Simulation summary

formula, space group, case, method, result, experiment
YbCl2, P-3m1, -, HSE06+D3, atomic volume 27.4 Å³/atom, YbCl2 (Pbca): volume 25.61 Å³/atom (diffraction)
CaVI4, P2/m, -, HSE06+D3(BJ), theoretical band-gap energy 3.62 eV, -
InGa2 intermetallic, "I4/mmm, no. 139", "biaxially strained by +3% in the (001) plane, cell otherwise fixed", HSE06, DOS near E_F (about ±0.2 eV) 0.391 states/eV per atom; ⟨v_F⟩ 14.09 10⁵ m/s, -
MoMnAs (molybdenum manganese arsenide), "P-43m, no. 215", -, HSE06, atomic volume 14.9 Å³/atom, -